DFT results

Task: estimate the r2SCAN's bands with HSE06's correction to the gap (with spin-orbit coupling) result for platinous iodide in C2/m (temperature: 300, doping: 19).
Answer: theoretical signed energy gap Eg including SOC (negative for overlapping bands) 1.39 eV

Task: estimate the r²SCAN result for YCH in C2/m.
Answer: cell volume per atom 13.0 Å³ per atom

Task: estimate the PBEsol result for Pd5InP in P4/mmm.
Answer: magnetization M 0.00 μB/atom

Task: estimate the r²SCAN result for Ta6NbAl in Pm-3.
Answer: density ρ 14.02 g/cm^3, formation energy ΔEcp relative to the most competing phases 49 meV/atom, E_coh per atom 7.30 eV per atom and DOS(EF) 0.76 per eV per atom

Q: What does r2SCAN+rVV10 give for Bi7Ni2I4 in C2/m?
A: The cell volume per atom is 34.9 Å³ per atom.

Q: What does HSE06 give for ScInS3 in R-3?
A: The theoretical band gap is 2.49 eV.

Q: What does r2SCAN+U give for BaY2NiO5 in Immm?
A: The cell volume per atom is 13.7 Å³ per atom.
In experiments on it, the volume is 13.65 Å³/atom (diffraction).

Q: What does r²SCAN give for BaCaOsH6 in F-43m?
A: The cell volume per atom is 12.7 Å³ per atom.

Q: What does r2SCAN+rVV10 give for NaLi3Zn2I8 in P21/m?
A: The cell volume per atom is 32.4 Å³ per atom.

Task: estimate the r2SCAN+rVV10 result for RbBiCl3F in Pmma.
Answer: cell volume per atom 27.5 Å³ per atom

Task: estimate the r²SCAN result for double perovskite Sr2MgUO6.
Answer: magnetization M 0.00 μB/atom

Task: estimate the HSE06 result for LiBaIrH6 in F-43m.
Answer: theoretical direct gap Eg^dir 4.01 eV

Task: estimate the HSE06 result for NASICON-type KZr2(AsO4)3.
Answer: theoretical band gap 6.29 eV

Q: What does r2SCAN+rVV10 give for RaSbO3 in Fm-3m?
A: The magnetization M is 0.00 μB/atom.

Q: What does r²SCAN give for PrMgPdZn3 in R3m?
A: The ΔHf is -0.45 eV per atom.

Q: What does r2SCAN with independent particles and r2SCAN's gap, at long wavelengths give for dilead trioxide in R-3?
A: The long-wavelength birefringence in the independent-particle approximation is 0.085 and the index of refraction n(λ → ∞) at the independent-particle level is 2.37.

Q: What does PBEsol with the coupling to phonons give for ThBC in C2/m?
A: The Sommerfeld coefficient is 4.96 mJ/(mol K²).

Q: What does r²SCAN give for dithallium tritelluride in Pbam?
A: The cell volume per atom is 36.4 Å³ per atom.
Experimentally, Tl2Te3 (Cc) has a volume of 32.91 Å³/atom (diffraction).

Task: estimate the r²SCAN result for gallium(III) arsenate in I-4.
Answer: maximum longitudinal piezoelectric constant e33 0.24 C m⁻², maximum longitudinal piezoelectric coefficient d33 7.2 pC/N, largest g33 over all crystal orientations 155.4 mV m/N, maximum shear-mode piezoelectric charge coefficient 26.8 pC/N, dh 0.0 pC/N and max. k_t² 2.5 %

Q: What does vdW-DF3-opt2 give for Na2AgAlP2 in Ibam?
A: The magnetization M is 0.00 μB/atom.

Q: What does PBEsol give for LuY2Al in P4/mmm?
A: The magnetization M is 0.00 μB/atom.

Task: estimate the r2SCAN+rVV10 result for CaBe2Si2 in C2/m (spin-unpolarized).
Answer: ΔHf -0.28 eV per atom

Q: What does r2SCAN+rVV10 give for Li4CdP2 in R-3m?
A: The density ρ is 2.54 g/cm^3, the formation energy ΔEcp relative to the most competing phases is 87 meV/atom and the E_coh per atom is 2.73 eV per atom.

Task: estimate the G₀W₀@r2SCAN result for Sn3TeSe5 in P31m (start: r²SCAN).
Answer: G0W0-corrected r2SCAN minimum direct band gap 1.38 eV and offset of the smallest direct gap above the band gap in G0W0 starting from r2SCAN 0.27 eV

Task: estimate the r2SCAN+D4 result for TaIBr2F6 in C2.
Answer: cell volume per atom 23.7 Å³ per atom

Task: estimate the r2SCAN+U result for FeRhO3 in R-3.
Answer: minimum energy spacing between the highest and second-highest valence bands near the band edge 0.00 eV, hole effective mass in the lightest direction 5.09 m0, hole effective mass in the heaviest direction 6.58 m0, splitting between the top two valence bands at the VBM 0.05 eV, magnitude of the exchange splitting of the conduction band edge 0.00 eV and magnitude of the exchange splitting of the valence band edge 0.00 eV

Task: estimate the r²SCAN result for W2Re5SiB2 in P4/mbm.
Answer: magnetization M 0.00 μB/atom

Task: estimate the r²SCAN result for SrAu2Hg in Fm-3m.
Answer: density ρ 11.82 g/cm^3 and DOS(EF) 0.25 per eV per atom

Task: estimate the r²SCAN result for silver bismuthate in R-3c.
Answer: ΔHf -0.65 eV per atom

Q: What does r²SCAN give for LiSrIBr2 in P63/mmc (remark: without LO-TO splitting)?
A: The ω_max(Γ) is 291 cm-1.

Q: What does r2SCAN+rVV10 give for Na2CaHg in Pmmn?
A: The ΔHf is -0.20 eV per atom.

Task: estimate the r²SCAN result for CaMgCu2As2 in P-3m1.
Answer: cell volume per atom 18.1 Å³ per atom